DFT results

Calculations on Y2TiAl9 (space group P-3m1) with PET-OMAD-S (machine-learned potential) yield an isotropic aggregate V_S of 3.888 km s⁻¹ and an elastic-constant Debye temperature T_D of 491.6 K.
Calculations on CaIn2O4 (space group Fd-3m) (-2.4% biaxial strain parallel to (001)) with r²SCAN yield a calculated energy gap of 2.62 eV. Measurements on unstrained CaIn2O4 (Pnma) find a band gap of 3.2 eV (powder, approximate, RuO2-loaded photocatalyst).
Calculations on LiLa2AuO2Te2 (space group P-4m2) with MS-B86bl yield a volume per atom of 21.7 Å3/atom.
Calculations on CaGaH5 (space group P21) with r²SCAN yield a static ε_r of 19.1.
Calculations on ordered In0.8Ga0.2N (space group R3m) with PET-MAD-S 1.6 (machine-learned potential) yield an elastic modulus C44 of 48.93 GPa, a ν_H of 0.324, a Vickers hardness predicted by an empirical model of 8.774 GPa, a speed of sound (longitudinal, polycrystalline) of 5.747 km s⁻¹, an isotropic aggregate V_S of 2.935 km s⁻¹ and an elastic-constant Debye temperature T_D of 399.2 K.
Calculations on CaZnOSe (space group P63mc) with PBEsol yield a bulk modulus B of 68 GPa.
Calculations on Ba2CN2Br2 (space group C2/m) with PBEsol (remark: doubtful) yield a hole effective mass m_h* harmonically averaged over directions of 2.037 m_e.
With MS2, we obtain for BaPtGa (space group P63/mmc) a calculated energy gap of 0.00 eV.
With HSE06, we obtain for IrCu2Al3 (space group P-3m1) a formation energy from the elements of -0.56 eV/atom.
Calculations on K2NaLiTeSe (space group I212121) with PBEsol yield a static ε_r of 10.7.
Calculations on ScTiPtGa (space group P4mm) with HSE12 yield a mean density of states in a window of roughly ±0.2 eV centred on E_F of 0.261 states/eV per atom and an avg. Fermi velocity v_F of 3.184 10⁵ m/s.
With PET-MAD-S 1.6 (machine-learned potential), we obtain for GaAlBiSb (space group Cc) a formation energy from the elements of -0.12 eV/atom.
Calculations on NaAuBaTeSe (space group P2) (-2.4% uniaxial strain along [010]) with r²SCAN yield a total energy per atom referenced to zero strain of 1.248 meV atom⁻¹ and a σ (uniaxial, tension positive) of -0.501 GPa.
Calculations on Ta2Se (space group P4/nmm) with LDA yield a formation energy from the elements of -0.48 eV/atom.
Calculations on Hf2VAu (space group P4/mmm) with r²SCAN (remark: doubtful: the average over energy may be far from the value at the Fermi level itself, and can even change the other way) yield a mean density of states in a window of roughly ±0.2 eV centred on E_F of 1.020 states/eV per atom.
Calculations on CaGe2Br6 (space group R-3m) with r²SCAN+rVV10 yield a hole effective mass m_h* harmonically averaged over directions of 1.999 m_e.
Calculations on PbSn4Se5 (space group R-3m) with PBEsol yield a volume per atom of 26.7 Å3/atom.
With LDA, we obtain for Ga5AlP2As4 (space group R3) a formation energy from the elements of -0.35 eV/atom.
Calculations on Sc2ZnSi2 (space group P4/mbm) with MACE-MPA-0 (machine-learned potential) yield a bulk modulus B of 87 GPa.
With PET-OMAD-S (machine-learned potential), we obtain for ZnAlGaSe3Te (space group P1) a volume per atom of 25.1 Å3/atom.
Calculations on LiBa2NS (space group P4/mmm) with r²SCAN yield a volume per atom of 24.0 Å3/atom.
With mBEEF, we obtain for thortveitite (Sc2Si2O7) (space group C2/m) (-1.5% biaxial strain parallel to (100)) a volume per atom of 11.5 Å3/atom. As measured, unstrained Sc2Si2O7 (C2/m) has a volume of 11.47 Å³/atom (diffraction).
With PET-MAD-S 1.6+D3(BJ) (machine-learned potential), we obtain for NaClF2 (space group P63/mmc) a formation energy from the elements of -1.77 eV/atom.
With optB88-vdW, we obtain for Pd2Au2Zn (space group I4/mmm) a volume per atom of 16.0 Å3/atom.